PdBr2Cl (space group Immm) was studied in r2SCAN+rVV10, where its formation energy equals -0.43 eV/atom. RbLaHf2O6 (space group Amm2) was studied in HSEsol, where its volume equals 13.7 Å^3/atom. Ta2VO6 (space group Pnnm) was studied in r²SCAN, where its density equals 8.10 g/cm3, its E_compound − E_competing phases equals 45 meV/atom and its cohesive energy per atom equals 7.11 eV/atom. Within r2SCAN+U, KBaMnO4 (space group Pnma) (remark: the magnetic order is undecided) is found to have a largest local moment of 1.53 Bohr magnetons, a μ_0M of 0.20 T and an E(lowest non-FM order) − E(FM) of 0.0 meV per magnetic atom. Within r²SCAN, TlCdI2Cl (space group Cmcm) (no spin) is found to have a formation energy of -0.92 eV/atom. Within r²SCAN, BeTi(PO4)2 (space group C2) is found to have a density of 2.46 g/cm3, an E_compound − E_competing phases of 57 meV/atom and a cohesive energy per atom of 5.86 eV/atom. Within GGA-PBE, GdMg2Pd (space group Cmcm) is found to have a formation energy of -0.52 eV/atom. Sr2Ge (space group Fm-3m) was studied in r²SCAN, where its volume equals 37.2 Å^3/atom. Experimentally, Sr2Ge (Pnma) has a volume of 33.67 Å³/atom (diffraction).